Calculations on ordered Hg0.75Zn0.25Se0.25Te0.75 (space group #25) (+2.4% biaxial strain in the (001) plane) with GAM yield a lowest optical phonon at the zone centre (negative if imaginary) of 21.29 cm⁻¹. Calculations on Sr2NCl (space group #194) with r²SCAN yield a volume of 23 Å³/atom. When Sr2NCl (R-3m) is measured, the volume is 22.81 Å³/atom (diffraction). With r2SCAN+rVV10, we obtain for Ti3Ru (space group #63) a density of states within about 0.2 eV of the Fermi level of 0.890 states/eV per atom. Calculations on 10H-SiC (space group P3m1) (at 16 GPa) with HSE yield a calculated smallest direct gap of 4.175 eV. In experiments on SiC (3C, F-43m) at ambient pressure, the smallest direct gap is 5.8 eV (X5v-X1c critical point transition, assigned with band calculation, reflectivity). Calculations on As4Se3 (space group #166) (at 4.5 GPa) with r2SCAN+D3(BJ) (remark: without LO-TO splitting) yield a top optical phonon of 281 cm-1. Calculations on TaCoNiCu (space group Pmmm) with HSE (remark: doubtful: a missing or small moment may come from starting with too little spin, or none) yield a density of states within about 0.2 eV of the Fermi level of 0.740 states/eV per atom and a mean Fermi velocity of 2.975 10⁵ m/s. With r2SCAN+rVV10, we obtain for Li2Pb2S3 (space group #12) a mean electron mass of 0.25 m_e. With GGA-PBEsol, we obtain for SrRuIrGa2 (space group #119) a bulk modulus of 96 GPa. With WC, we obtain for ZrV3C4 (space group #221) a density of states within about 0.2 eV of the Fermi level of 0.562 states/eV per atom, a shear modulus (Hill average) of 193.4 GPa, a Young's modulus (Hill average) of 472.1 GPa, an elastic constant C11 of 590.4 GPa, an elastic constant C12 of 126.7 GPa and an elastic constant C44 of 171.3 GPa. With MS-B86bl, we obtain for TaPtCoAl (space group #99) a density of states within about 0.2 eV of the Fermi level of 0.480 states/eV per atom and a mean Fermi velocity of 3.752 10⁵ m/s. With SCAN0, we obtain for InN (space group F-43m) (-0.8% biaxial strain in the (001) plane) a volume of 15 Å³/atom. As measured, unstrained InN (P63mc) has a volume of 15.39 Å³/atom (diffraction). With HSE06+BSE, we obtain for Na2CdI4 (space group #65) a binding energy of the lowest direct exciton of 0.822 eV, an energy of the lowest bright exciton of 2.951 eV and a refractive index at 589 nm with excitons of 2.187. With GW (G₀W₀@HSE06), we obtain for HgZn2S2Te (space group P3m1) a calculated smallest direct gap of 0.995 eV. Calculations on ordered Mg0.5Zn0.5BeSe1.5S0.5 (space group #8) with r2SCAN+D3(BJ)-ATM yield a mean electron mass of 0.36 m_e. Calculations on Zr8AgAuIn2 (space group #12) (+1% biaxial strain in the (001) plane) with r²SCAN yield a volume of 22 Å³/atom. With BEEF-vdW, we obtain for TiNb2C2 (space group R-3m) an energy of formation of -0.7 eV/atom. With GGA-PBEsol, we obtain for NbPt3 (space group P4/mmm) a density of 18.25 g/cm³, a mean distance to the nearest neighbour of 2.770 Å, a lattice constant a of 2.774 Å, a lattice constant c of 8.020 Å and a mean distance from the Nb site to its 12 nearest neighbours of 2.771 Å. Calculations on Ga3Al2BAs6 (space group #156) (-0.8% biaxial strain in the (0001) plane) with HSE (remark: without LO-TO splitting) yield a top optical phonon of 656 cm-1. With r²SCAN, we obtain for arsenopyrite (FeAsS) (at 3 GPa) an elastic Debye temperature of 624.9 K. With revTPSS, we obtain for ordered AlP0.4As0.2Sb0.4 (space group #119) an energy of formation of -0.3 eV/atom. Calculations on In2Te5 (space group #87) with GGA-PBEsol (remark: doubtful) yield a static permittivity of 25. Calculations on Y2CF2 (space group #164) with GGA-PBEsol yield an energy of formation of -2.5 eV/atom. Calculations on Ta2Nb2Fe (space group #139) with AM05 yield a net moment of 0.1 μB/atom. Calculations on Ba2CdF6 (space group #71) with GGA-PBEsol yield a volume of 17 Å³/atom.